Q: What does r²SCAN give for Ba3Sr3SnPb2Ge3 (C2, No. 5)?
A: The formation energy from the elements is -0.7 eV per atom.

Task: estimate the PBEsol result for Ir substituting for Rh (next to 1 Au and 6 La) in La6Rh2CoAu (R3, No. 146) (1 in 8).
Answer: DOS near EF (about ±0.4 eV) 0.839 states/eV per atom

Measurements on CaMoO4 (I41/a) find a volume of 12.99 Å³/atom (298 K, diffraction).
Task: estimate the PET-OMat-S (machine-learned potential) result for powellite (CaMoO4).
Answer: V/N 13 Å³ per atom

Q: What does PBEsol give for the (100) surface plane of SrPdNiSb2 (P4/nmm, No. 129) (9.0 Å film)?
A: The surface formation energy is 0.8 J m-2.